When InGaAl4N6 (Cm) is calculated with DFT (PBE) (remark: doubtful: it includes the strain energy of another functional's geometry), the ΔEf is -0.97 eV atom⁻¹.
We ran DFT (PBE) on cubic PbCl2 (Fm-3m) (ε_[110] = -1.5%, uniaxial) and found that its elastic strain energy is 0.524 meV per atom and its tension-positive uniaxial stress is -0.344 GPa.
We ran PET-MAD-S 1.6 (machine-learned potential) on monoclinic Ag2CuSn (P2_1/m) (+1% (001) biaxial strain) and found that its elastic strain energy is 0.600 meV per atom and its average in-plane stress (σxx + σyy)/2 (tensile > 0) is 0.548 GPa.
When WMoN2 (P3m1) is calculated with PET-OMat-S (machine-learned potential), the ΔEf is -0.22 eV atom⁻¹.
We ran PET-MAD-S 1.6 (machine-learned potential) on Sn5Si7 (Cm) (remark: without LO-TO splitting) and found that its top zone-centre optical mode is 465 cm^-1.
We ran DFT (PBE) on Pt3PdSi4 (Pm) (-0.8% biaxial strain in the (001) plane) and found that its calculated bandgap energy is 0.00 eV.
When rhombohedral Ga7P5As2 (R3m) (+1.5% (10-10) biaxial strain) is calculated with DFT (PBE), the cell volume per atom is 22.1 Å3/atom.
When GaN (shear strain of +1.5% between the [1-100] and [0001] directions) is calculated with GFN1-xTB (tight binding), the frequency of the lowest Γ-point optical mode (negative values denote imaginary frequencies) is 97.03 cm^-1.
When ZrGeSi (F222) is calculated with MS2, the N(E) within ~0.2 eV of EF is 0.324 states/eV per atom.
When hexagonal Mg14AlSb (P-6m2) (-2.4% (10-10) biaxial strain) is calculated with SevenNet-l3i5 (machine-learned potential), the cell volume per atom is 22.2 Å3/atom.
When tetragonal TaAg (P4/nmm) (using the ZrAg cell parameters) is calculated with PET-OMAD-S (machine-learned potential), the frequency of the lowest Γ-point optical mode (negative values denote imaginary frequencies) is 91.17 cm^-1.
We ran DFT (LDA) on orthorhombic Pb3SeO6 (Cmcm) and found that its ΔEf is -1.03 eV atom⁻¹.
When alpha-Sr2VO4 (I4/mmm) is calculated with PET-OMat-S (machine-learned potential), the cell volume per atom is 13.9 Å3/atom. Experimentally, it has a volume of 13.22 Å³/atom (diffraction).
When monoclinic K4AgAuBi2 (C2/m) (-0.5% (100) biaxial strain) is calculated with DFT (r2SCAN), the cell volume per atom is 35.2 Å3/atom.
When Ti5Al2C3 MAX phase (-1% (10-10) biaxial strain) is calculated with DFT (PBEsol), the cell volume per atom is 12.7 Å3/atom.
We ran PET-MAD-S 1.6 (machine-learned potential) on ThCr2Si2-type BaRu2As2 (-2.25% (001) biaxial strain) and found that its elastic strain energy is 11.36 meV per atom and its average in-plane stress (σxx + σyy)/2 (tensile > 0) is -3.804 GPa.